DFT results

P8SeS3 [P1] by vdW-DF3-opt1 → calculated VBM–CBM gap 0.32 eV
CaMg2N2 (calcium magnesium nitride) [P-3m1], ε = -2.25% along [0001], all other strain components zero by DD-RSH-CAM → calculated VBM–CBM gap 3.74 eV [lab value: unstrained CaMg2N2 (trigonal P-3m1): band gap = 3.2 eV (powder, 300 K, diffuse reflectance)]
GaO (gallium monoxide) [Imm2] by DFT-HSE06 → calculated VBM–CBM gap 2.82 eV
wurtzite boron phosphide, +1.5% biaxial strain parallel to (10-10), zero out-of-plane strain by DFT-HSE06 → calculated VBM–CBM gap 1.84 eV [lab value: unstrained BP (adamantine, F-43m): band gap = 2.0 eV (300 K)]
niobium vanadium phosphide NbVP [P-62m] by HISS → calculated VBM–CBM gap 0.00 eV
Be4IrAl [F-43m] by WC → calculated VBM–CBM gap 0.80 eV
CsAgAu2Se2 [C2/m] by DFT-HSE06 → calculated VBM–CBM gap 2.34 eV
Cu2ZnSnS3Se [P1], uniaxial [010] strain of +1% by GW (G₀W₀@HSE06) → calculated VBM–CBM gap 1.00 eV
Zn4SeTe3 [R-3m], on the lattice of Sn4SeTe3 by DFT-HSE06 → calculated VBM–CBM gap 0.00 eV
Mn2RuC6As6 [P-31m] by HISS → calculated VBM–CBM gap 0.71 eV
strontium magnesium arsenide SrMg5As4 [P-3m1], lattice parameters set to SrMg5P4 values by DFT-PBEsol → calculated VBM–CBM gap 0.90 eV
lithium silver tantalum oxide LiAgTa2O6 [R3] by DFT-r2SCAN → calculated VBM–CBM gap 2.79 eV
3C-silicon carbide, (110) biaxial strain, ε = +0.5% by DFT-PBEsol → calculated VBM–CBM gap 1.20 eV [lab value: unstrained SiC (3C, F-43m): band gap = 2.36 eV (approximate)]
Ni2AuCd [P4/mmm], +1% uniaxial strain along [100], other dimensions held by DFT-r2SCAN → calculated VBM–CBM gap 0.00 eV
Cd2SnSiN4 [I-4] by DFT-HSE06 → calculated VBM–CBM gap 1.67 eV
intermetallic FeRhCu4 [Amm2] by DFT (LDA) → calculated VBM–CBM gap 0.00 eV
La2SrIn [P4/mmm] by DFT-PBEsol → calculated VBM–CBM gap 0.00 eV
sodium lithium lanthanum phosphide NaLi2LaP2 [P-3m1] by DFT (LDA) → calculated VBM–CBM gap 0.64 eV
IrAu3 [I4/mmm] by DFT (LDA) → calculated VBM–CBM gap 0.00 eV
SrGa [C2/m] by DFT-HSE06 → calculated VBM–CBM gap 0.00 eV
manganese platinum selenide MnPtSe4 [P-1] by DFT-HSE06 → calculated VBM–CBM gap 0.00 eV
P2Se [P21/m] by rVV10 → calculated VBM–CBM gap 0.00 eV
potassium indium oxide KInO2 [P-3m1] by DFT-PBEsol → calculated VBM–CBM gap 2.25 eV
β-beryllia, (110) biaxial strain, ε = +1% by DFT-PBEsol → calculated VBM–CBM gap 6.93 eV [lab value: unstrained BeO (wurtzite, P63mc): band gap = 10.6 eV]
hafnium tantalum silicide HfTaSi [Ima2], lattice parameters set to HfZrSi values by DFT (LDA) → calculated VBM–CBM gap 0.00 eV
intermetallic Nb5In [P4/mmm], (001) biaxial strain, ε = +3.6% by DFT-r2SCAN → calculated VBM–CBM gap 0.00 eV
CaGeIn4Se8 [R3m] by TM → calculated VBM–CBM gap 0.00 eV
SnPtS3Se [Pm] by HSE06+D3(BJ) → calculated VBM–CBM gap 1.26 eV
marcasite-type iron diselenide, (010) biaxial strain, ε = +1% by r²SCANh → calculated VBM–CBM gap 1.52 eV [lab value: unstrained FeSe2 (Pnnm): band gap = 0.9 eV]
CaZnC2N4 [R-3m], 1 + 1 superlattice by OFR2 → calculated VBM–CBM gap 2.81 eV
intermetallic TiNbAl4 [Amm2] by r²SCAN+SOC → calculated VBM–CBM gap 0.00 eV
B2 LuZn [Pm-3m] by HISS → calculated VBM–CBM gap 0.00 eV